Simulation summary

Compound  Symmetry  Case  Method  Remark  Mean atomic volume [Å³/atom]  expt.
Nb6BiSb  Pm-3  biaxial ε_∥ = -0.5%, (001) plane  PBEsol  -  18.1  -
2H-WSe2  P63/mmc  biaxial ε_∥ = -2%, (0001) plane  r²SCAN+rVV10  -  20.0  unstrained WSe2 (P63/mmc): volume = 20.26 Å³/atom (diffraction)
polar orthorhombic ZrO2  -  biaxial ε_∥ = +1%, (001) plane  r²SCAN  -  11.6  unstrained ZrO2 (Pca21): volume = 11.28 Å³/atom (diffraction)
HfSn3S8  P-4m2  under 1.5 GPa pressure  r²SCAN+D3(BJ)  -  21.8  -
K4NaCl5  I4/m  under 4 GPa pressure  SevenNet-0 (machine-learned potential)  -  26.3  -
zinc-blende AlP  -  -  vdW-DF2  -  22.0  -
MgCd3Zn2Te6  P3m1  biaxial ε_∥ = -2%, (0001) plane  SevenNet-l3i5+D3(BJ) (machine-learned potential)  -  31.5  -
Hg3ZnTe4  P-4m2  biaxial ε_∥ = +1.2%, (001) plane  LDA  -  32.1  -
PtPdSe4  P21/c  under 0.5 GPa pressure  rev-vdW-DF2  -  21.9  -
Cu2MnSnSe4  Fmm2  -  PBE  -  24.2  -
Ga4AlAs5  R3m  -  GFN1-xTB (tight binding)  -  23.6  -
Fe5NiTe6  P-3m1  -  LDA  doubtful: it relaxed to a cell whose proportions differ from the given one's by over 8%  16.4  -
CdZnO2  P3m1  biaxial ε_∥ = +1.5%, (10-10) plane  r²SCAN  -  14.1  -
Nb8CN7  C2/m  -1% uniaxial strain along [100]  r²SCAN  -  10.7  -
Cd5HgS3Se3  P3m1  -  MACE-MPA-0 (machine-learned potential)  -  28.4  -
Ni2AuSn  F-43m  -  WC  -  14.7  -